Computed values

Calculations on HoSeH (P-6m2) with BEEF-vdW (remark: not the ground state) yield a volume of 17 Å³ per atom. With SevenNet-0 (machine-learned potential), we obtain for MgGa₂O₄ (R3m) a volume of 11 Å³ per atom. Calculations on EuGe2-type BaSi₂ (+0.75% biaxial strain parallel to (112̄0)) with MS1 yield a volume of 26 Å³ per atom. In experiments on unstrained BaSi2 (P-3m1), the volume is 25.20 Å³/atom (diffraction). With LDA, we obtain for CaAgAs (P-62m) a volume of 20 Å³ per atom. Experimentally, it has a volume of 21.32 Å³/atom (diffraction). With HSE06, we obtain for TlCuSe (P6₃/mmc) a volume of 24 Å³ per atom. Calculations on Cu₂ZnPbS₂Se₂ (Fmm2) with r2SCAN yield a volume of 22 Å³ per atom. Calculations on SrMnP (P4/nmm) (at 3 GPa) with MACE-MPA-0 (machine-learned potential) yield a volume of 21 Å³ per atom. Calculations on GdYO₄ (Cm) with r2SCAN yield a volume of 13 Å³ per atom. With rVV10, we obtain for C₄H₅I₃O₃ (P1̄) (under 6 GPa) a volume of 13 Å³ per atom. Calculations on RhSn₂ (Pnma) with MACE-MPA-0 (machine-learned potential) yield a volume of 21 Å³ per atom. In the lab, RhSn2 (I4/mcm) shows a volume of 19.25 Å³/atom (diffraction). Calculations on Li₂BeSnSe₄ (I4̄) (under 1.5 GPa) with r2SCAN yield a volume of 22 Å³ per atom. Calculations on TiRh (P4/mmm) with r2SCAN yield a volume of 15 Å³ per atom. Measurements on TiRh (P4/mmm) find a volume of 14.60 Å³/atom (diffraction). Calculations on Ru₂HfGe₂ (I4/mmm) with r2SCAN yield a volume of 16 Å³ per atom. With HSE06, we obtain for Sr₂HfPtO₆ (C2/m) a volume of 13 Å³ per atom. With SevenNet-l3i5 (machine-learned potential), we obtain for Pb₂HfSnO₆ (P4/mmm) a volume of 14 Å³ per atom. Calculations on RuGaH₆ (R3̄) with SevenNet-l3i5 (machine-learned potential) yield a volume of 9 Å³ per atom. Calculations on FeCoSi (P3m1) (+1% biaxial strain in the (11-20) plane) with PBEsol yield a volume of 11 Å³ per atom. With r2SCAN, we obtain for La₄Cd₄SiGe₃ (C2) a volume of 26 Å³ per atom. Calculations on spinel CoNi2O4 (Fd-3m) with r2SCAN yield a volume of 10 Å³ per atom. Calculations on Cs₃O₄F (I4/mmm) (under 8 GPa) with PBEsol yield a volume of 19 Å³ per atom. With SevenNet-0 (machine-learned potential), we obtain for Pt₈Al (I4/mmm) (uniaxial strain ∥ [001]: -1%) a volume of 16 Å³ per atom. With PBEsol, we obtain for anti-CdCl2-type Cs₂O a volume of 34 Å³ per atom. Measurements on Cs2O (R-3m) find a volume of 33.10 Å³/atom (diffraction). Calculations on WOBr4 (I4) with LDA (remark: doubtful) yield a volume of 24 Å³ per atom. Calculations on LaTaN₂O (P3₂21) with r2SCAN yield a volume of 13 Å³ per atom. With MACE-MPA-0+D3(BJ) (machine-learned potential), we obtain for S (P3₂21) (+1.5% biaxial strain parallel to (112̄0)) a volume of 26 Å³ per atom. When unstrained S (Fddd) is measured, the volume is 25.76 Å³/atom (298 K, diffraction). Calculations on ZrPdAuPb (F-43m) with r2SCAN yield a volume of 20 Å³ per atom. Calculations on CsYMnCl₆ (P312) with r2SCAN yield a volume of 34 Å³ per atom. With HSE06+D3, we obtain for SiH₄ (C2/c) (remark: doubtful: two programs disagree under rev-vdW-DF2) a volume of 14 Å³ per atom. Calculations on Hg₃MgTe₄ (R3m) with HSE06 yield a volume of 35 Å³ per atom. Calculations on ZrCrGe (I4/mmm) with MACE-MPA-0 (machine-learned potential) (remark: not the ground state) yield a volume of 17 Å³ per atom. Calculations on ScGe₃ (Cmcm) with PBEsol yield a volume of 18 Å³ per atom. With PBEsol, we obtain for AgCuAu₂Sn₂ (Immm) a volume of 19 Å³ per atom.